First-principles data

Q: What does PBEsol give for an intermetallic Ir<sub>4</sub>Rh(10-11) slab (space group R-3m) (9.3 Å thin film)?
A: The vacuum work function is 5.34 eV.

Q: What does PBEsol give for a Te substitutional on Al (Te<sub>Al</sub>) in chalcopyrite silver aluminum sulfide (sublattice concentration 1/10)?
A: The substitution energy E<sub>sub</sub> is 4.43 eV.

Task: estimate the LDA result for a Na substitutional on Ca (Na<sub>Ca</sub>) in intermetallic Ca<sub>2</sub>PdAl<sub>3</sub> (space group P6<sub>3</sub>/mmc) (sublattice concentration 1/12).
Answer: electronic density of states near the Fermi level (within about 0.4 eV) 0.436 states/eV per atom

Q: What does PET-OMat-S (machine-learned potential) give for the potassium barium mercury antimonide KBaHgSb (space group F-43m)?
A: The ΔH<sub>f</sub> is -0.66 eV atom⁻¹.

Task: estimate the r²SCAN result for intermetallic UNi<sub>2</sub> (space group P6<sub>3</sub>/mmc).
Answer: electronic density of states near the Fermi level (within about 0.4 eV) 1.391 states/eV per atom, electron spin polarization in an energy window around E<sub>F</sub> 29.84 % and largest on-site spin moment 1.405 μ_B

Q: What does r²SCAN-L give for a Hf substitutional on Ti (Hf<sub>Ti</sub>) (5-fold site) in titanium germanide Ti<sub>2</sub>Ge (space group P4/nmm) (sublattice concentration 1/16) (remark: doubtful: it includes the strain energy of another functional's geometry)?
A: The substitution energy E<sub>sub</sub> is -0.19 eV.

Q: What does r²SCAN give for an Al substitutional on In (Al<sub>In</sub>) in wolframite-type indium vanadate (space group P2/c) (sublattice concentration 1/4)?
A: The length of lattice vector a is 4.620 Å, the unit-cell parameter b is 5.584 Å, the lattice parameter c is 4.892 Å, the mean distance between the dopant and its 6 nearest neighbours is 1.982 Å and the relative change in mean atomic volume is -4.251 %.

In experiments on MgZn2O3 (alloy, P63mc), the band gap is 3.99 eV (film, optical transmission).
Q: What does HSE06 give for a Hg substitutional on Zn (Hg<sub>Zn</sub>) in magnesium zinc oxide MgZn<sub>2</sub>O<sub>3</sub> (space group I4/mmm) (sublattice concentration 1/10)?
A: The computed maximum gap around the Fermi energy is 2.433 eV and the computed gap between the highest occupied and lowest unoccupied levels is 2.433 eV.

Task: estimate the r²SCAN+D3(BJ) result for the molybdenum rhenium sulfide MoReS<sub>4</sub> (space group C2/m).
Answer: ΔH<sub>f</sub> -0.79 eV atom⁻¹

Q: What does HSE06 give for kusachiite (copper bismuth oxide) (remark: not the ground state; doubtful: it includes the strain energy of another functional's geometry)?
A: The ΔH<sub>f</sub> is -1.02 eV atom⁻¹.

Q: What does r²SCAN give for Sc<sub>5</sub>SbTe<sub>4</sub> (space group I4/m)?
A: The volume per atom is 25.5 A^3/atom.

Q: What does r²SCAN give for intermetallic Ag<sub>6</sub>NiRh<sub>2</sub>Au<sub>3</sub> (space group Cmmm)?
A: The average distance between Rh and its 12 nearest neighbours is 2.800 Å.

Q: What does r²SCAN give for Sb substituting for Te (site 1 of 4) in WTiMo2Te8 (space group P-6m2) (1 in 24)?
A: The electronic density of states near the Fermi level (within about 0.4 eV) is 0.314 states/eV per atom.

Task: estimate the HSE06 result for a Hf substitutional on Zr (Hf<sub>Zr</sub>) in intermetallic MgZrPtAg (space group F-43m) (sublattice concentration 1/8).
Answer: electronic density of states near the Fermi level (within about 0.4 eV) 0.524 states/eV per atom

Task: estimate the MACE-MPA-0 (machine-learned potential) result for intermetallic Pd<sub>5</sub>AgSn<sub>3</sub> (space group P6<sub>3</sub>/mcm).
Answer: Hill-averaged shear modulus G<sub>H</sub> 24.88 GPa, VRH-averaged elastic modulus E 69.55 GPa, stiffness matrix element C11 169.4 GPa, stiffness matrix element C12 113.8 GPa, stiffness matrix element C13 74.57 GPa and stiffness matrix element C33 161.3 GPa

Q: What does vdW-DF2 give for Sn substituting for Ge in MnCo2Ge (space group Fm-3m) (1 in 8)?
A: The electronic density of states near the Fermi level (within about 0.4 eV) is 0.415 states/eV per atom, the electron spin polarization in an energy window around E<sub>F</sub> is 59.19 %, the net spin magnetic moment per cell is 40 μ_B and the largest on-site spin moment is 3.000 μ_B.